Computed values

TaVCN [P3m1] | PBEsol (remark: without LO-TO splitting) | highest Γ-point phonon frequency: 713 cm⁻¹
orthorhombic Sr<sub>2</sub>ZrTiO<sub>6</sub> [Amm2] | MACE-MPA-0 (machine-learned potential) (remark: without LO-TO splitting) | highest Γ-point phonon frequency: 787 cm⁻¹
SnSe<sub>2</sub> (tin diselenide), 2D sheet, +1% biaxial strain in its plane | SevenNet-0 (machine-learned potential) (remark: without LO-TO splitting) | highest Γ-point phonon frequency: 185 cm⁻¹
rock-salt GaAs [Fm-3m] | PBE+D3(BJ) (remark: without LO-TO splitting) | highest Γ-point phonon frequency: 130 cm⁻¹; vs observed: GaAs (F-43m): highest zone-centre phonon = 269.1 cm⁻¹ (polycrystal, 295 K, micro-Raman)
SnO2 [C2221] | LDA (remark: without LO-TO splitting) | highest Γ-point phonon frequency: 934 cm⁻¹; vs observed: SnO2 (rutile, P42/mnm): highest zone-centre phonon = 776 cm⁻¹ (B2g Raman)
tetragonal MoMnNi<sub>2</sub> [P4/mmm] | SevenNet-0 (machine-learned potential) (remark: not the ground state; doubtful: it relaxed to a cell whose proportions differ from the given one's by over 8%; without LO-TO splitting) | highest Γ-point phonon frequency: 229 cm⁻¹
cubic rubidium selenide, +2.4% biaxial strain in the (110) plane | PBE (remark: without LO-TO splitting) | highest Γ-point phonon frequency: 92 cm⁻¹
FeSi-type ruthenium monosilicide [P2<sub>1</sub>3], +1.5% uniaxial strain along [111] | PBE (remark: without LO-TO splitting) | highest Γ-point phonon frequency: 434 cm⁻¹
trigonal ordered Mg<sub>0.5</sub>Zn<sub>0.5</sub>O [P3m1] | PBEsol (remark: without LO-TO splitting) | highest Γ-point phonon frequency: 532 cm⁻¹
monoclinic LiAu<sub>7</sub>O<sub>4</sub> [C2/m] | PBEsol (remark: without LO-TO splitting) | highest Γ-point phonon frequency: 733 cm⁻¹
HfSTe, 2D sheet, +1% biaxial strain in its plane | PBE (remark: without LO-TO splitting) | highest Γ-point phonon frequency: 277 cm⁻¹
tetragonal NbAs (niobium arsenide) [I4<sub>1</sub>md], +3% uniaxial strain along [100], other dimensions held | PET-OMat-S+D3(BJ) (machine-learned potential) (remark: without LO-TO splitting) | highest Γ-point phonon frequency: 271 cm⁻¹; vs observed: NbAs (I41md): highest zone-centre phonon = 268 cm⁻¹ (at room temperature, by Raman spectroscopy, on a single crystal)
tetragonal LiBiGe<sub>2</sub>O<sub>6</sub> [P4/mmm] | PET-OMat-S (machine-learned potential) (remark: without LO-TO splitting) | highest Γ-point phonon frequency: 809 cm⁻¹
rhombohedral Mg<sub>2</sub>Hg<sub>3</sub>S<sub>4</sub>Se [R3m] | SevenNet-0 (machine-learned potential) (remark: without LO-TO splitting) | highest Γ-point phonon frequency: 317 cm⁻¹
monoclinic LaTaO<sub>4</sub> (lanthanum tantalate) [C2/c] | PET-OMat-S (machine-learned potential) (remark: without LO-TO splitting) | highest Γ-point phonon frequency: 777 cm⁻¹; vs observed: LaTaO4 (P21/c): highest zone-centre phonon = 832 cm⁻¹ (polycrystal, 97.5% dense, infrared reflectivity fit)
tausonite (strontium titanate), +2.4% biaxial strain in the (110) plane, other dimensions held | PBEsol (remark: without LO-TO splitting) | highest Γ-point phonon frequency: 501 cm⁻¹; vs observed: unstrained SrTiO3 (cubic perovskite, Pm-3m): highest zone-centre phonon = 546.1 cm⁻¹ (single crystal, 300 K, FTIR reflectivity)
vacancy-ordered double perovskite cesium hexachlorotitanate | PBEsol (remark: without LO-TO splitting) | highest Γ-point phonon frequency: 326 cm⁻¹
hexagonal Ru<sub>11</sub>Ni [P-6m2] | PET-OMat-S (machine-learned potential) (remark: without LO-TO splitting) | highest Γ-point phonon frequency: 260 cm⁻¹
rhombohedral AgCrTe<sub>2</sub> [R3m], +1% biaxial strain in the (0001) plane | SevenNet-l3i5 (machine-learned potential) (remark: without LO-TO splitting) | highest Γ-point phonon frequency: 193 cm⁻¹
wurtzite InSb [P63mc] | SevenNet-l3i5 (machine-learned potential) (remark: without LO-TO splitting) | highest Γ-point phonon frequency: 156 cm⁻¹; vs observed: InSb (zincblende, F-43m): highest zone-centre phonon = 179.6 cm⁻¹ (300 K, polarized micro-Raman)
rhombohedral InGa<sub>2</sub>AlO<sub>6</sub> [R3] | MACE-MPA-0 (machine-learned potential) (remark: without LO-TO splitting) | highest Γ-point phonon frequency: 650 cm⁻¹
rhombohedral C (carbon) [R-3m], +1% uniaxial strain along [11-20], other dimensions held | GFN1-xTB (tight binding) (remark: without LO-TO splitting) | highest Γ-point phonon frequency: 1485 cm⁻¹; vs observed: unstrained C (diamond, Fd-3m): highest zone-centre phonon = 1331 cm⁻¹ (Raman)
Li2PbSrH6 [P4/mmm] | PBEsol (remark: without LO-TO splitting) | highest Γ-point phonon frequency: 1200 cm⁻¹
tetragonal PdNi<sub>2</sub> [I4/mmm] | PET-OMat-S (machine-learned potential) (remark: without LO-TO splitting) | highest Γ-point phonon frequency: 255 cm⁻¹
tetragonal TiSe<sub>2</sub> (titanium diselenide) [P4<sub>2</sub>/nmc], at 8 GPa | PET-MAD-S 1.6 (machine-learned potential) (remark: without LO-TO splitting) | highest Γ-point phonon frequency: 283 cm⁻¹
α-quartz silica, -1% biaxial strain in the (0001) plane | non-SCC DFTB (tight binding) (remark: without LO-TO splitting) | highest Γ-point phonon frequency: 1174 cm⁻¹; vs observed: unstrained SiO2 (P3221): highest zone-centre phonon = 1157 cm⁻¹ (1.5 K, infrared reflectivity fit)
hexagonal In<sub>2</sub>GaAlS<sub>6</sub> [P-6m2] | PBE+D3(BJ)-ATM (remark: without LO-TO splitting) | highest Γ-point phonon frequency: 440 cm⁻¹
rhombohedral CdHgSSe [R3m] | PET-OMAD-S (machine-learned potential) (remark: without LO-TO splitting) | highest Γ-point phonon frequency: 256 cm⁻¹
hexagonal SrMg<sub>2</sub> [P6<sub>3</sub>/mmc] | LDA (remark: without LO-TO splitting) | highest Γ-point phonon frequency: 250 cm⁻¹
NbHfSr<sub>2</sub>O<sub>6</sub> [P4/mmm] | SevenNet-l3i5 (machine-learned potential) (remark: without LO-TO splitting) | highest Γ-point phonon frequency: 703 cm⁻¹
tetragonal RuNi [P4/mmm], +3% uniaxial strain along [100], other dimensions held | LDA (remark: without LO-TO splitting) | highest Γ-point phonon frequency: 228 cm⁻¹
orthorhombic GeSb<sub>2</sub>Se<sub>2</sub>Te<sub>2</sub> [Imm2] | PET-OMAD-S (machine-learned potential) (remark: without LO-TO splitting) | highest Γ-point phonon frequency: 193 cm⁻¹